Calculated properties

PBE predicts that Tl2Hg7Te10 (P-4m2) has a calculated band gap of 0.00 eV.
HSE06 predicts that AcSi$_{2}$P$_{2}$N$_{7}$ (Pmn2$_{1}$) has a calculated band gap of 5.04 eV.
r2SCAN predicts that ScIr$_{3}$B$_{2}$ (P6/mmm) has a calculated band gap of 0.00 eV.
G0W0 with spin-orbit coupling gives alpha-BiB$_{3}$O$_{6}$ a calculated band gap of 5.97 eV. Experiment gives it a band gap of 4.55 eV (single crystal).
HSE06+D3 gives PbBiO2Br (Cmcm) a calculated band gap of 2.73 eV. In the lab, PbBiO2Br (alloy, I4/mmm) shows a band gap of 2.47 eV (optical absorption edge).
HSE06 predicts that LiAsClF5 (P1) has a calculated band gap of 5.40 eV.
r2SCAN+rVV10 predicts that Ca$_{2}$CdN$_{2}$ (I4/mmm) has a calculated band gap of 0.25 eV.
optB86b-vdW gives Nb2CCl2 (R-3m) a calculated band gap of 0.00 eV. In the lab, Nb2CCl2 (MXene) shows a band gap of 0 eV (a metal, no gap).
r2SCAN gives ThIrSn (P-62m) a calculated band gap of 0.00 eV.
HSE06 gives CaLu$_{2}$O$_{4}$ (Fd-3m) a calculated band gap of 5.44 eV.
DD-r2SCANH with spin-orbit coupling predicts that YAlO3 (Pnma) has a calculated band gap of 8.63 eV.
HSE06 predicts that Li$_{2}$ZnO$_{2}$ (P4$_{2}$/nmc) has a calculated band gap of 4.28 eV.
HSE06 predicts that PbHfO3 (I4/m) has a calculated band gap of 3.42 eV. As measured, PbHfO3 (perovskite, Pbam) has a band gap of 3.4 eV (optical measurement).
HSE06 predicts that YCuTe$_{2}$ (P3m1) has a calculated band gap of 1.18 eV. In the lab, YCuTe2 (low-temperature trigonal, P-3m1) shows a band gap of 0.6 eV (ceramic).
r2SCAN gives Zr$_{3}$Pb$_{2}$H$_{4}$ (I4/mmm) a calculated band gap of 0.00 eV.
HSE06 gives CsAg(NO$_{3}$)$_{2}$ (C2/m) a calculated band gap of 4.49 eV.
r2SCAN predicts that CaAlSi (P6$_{3}$/mmc) (nonmagnetic calculation) has a calculated band gap of 0.00 eV. Experiment gives CaAlSi (P-6m2) a band gap of 0 eV (a metal, no gap).
PBE0 predicts that LiBiZrF$_{8}$ (I-4) has a calculated band gap of 8.11 eV.
HSE06 predicts that SrCaMgAs$_{2}$ (Cmc2$_{1}$) has a calculated band gap of 1.54 eV.
HSE06 predicts that Bi2CdO6 (P-31m) has a calculated band gap of 1.36 eV.
r2SCAN predicts that CsLiWO$_{4}$ (I-4) has a calculated band gap of 5.32 eV.
r2SCAN predicts that Fe$_{2}$SiP (P2$_{1}$) has a calculated band gap of 0.00 eV.
r2SCAN gives Ba$_{3}$Al$_{5}$ (P6$_{3}$/mmc) a calculated band gap of 0.00 eV.
HSE06 gives CsAcMo2O8 (I4/m) a calculated band gap of 5.43 eV.
HSE06+D3 predicts that ThCdAsN (R-3m) has a calculated band gap of 1.14 eV.
r2SCAN+D4 predicts that GeNCl (P4/nmm) has a calculated band gap of 0.00 eV.
PBE gives Nd2NiAs2 (P-4m2) (remark: 4f levels left out) a calculated band gap of 0.00 eV.
HSE06+D3 predicts that TlCuAl2Te4 (I-4m2) has a calculated band gap of 1.26 eV.
HSE06 predicts that TlPaO3 (Pm-3m) has a calculated band gap of 4.13 eV.
r2SCAN predicts that cubic CsSrBr$_{3}$ (Pm-3m) has a calculated band gap of 4.92 eV.
HSE06 predicts that Zr2Sn2S7 (R-3m) has a calculated band gap of 0.00 eV.
r2SCAN+rVV10 gives spinel HgIn$_{2}$S$_{4}$ a calculated band gap of 0.98 eV. As measured, it has a band gap of 1.67 eV (10 K, optical transmission).